With optB88-vdW, we obtain for RuO2 (space group P4_2/mnm) (-1% equibiaxial strain in (001)) an average volume per atom of 10.6 Å³ per atom. In experiments on unstrained RuO2 (P42/mnm), the volume is 10.45 Å³/atom (diffraction).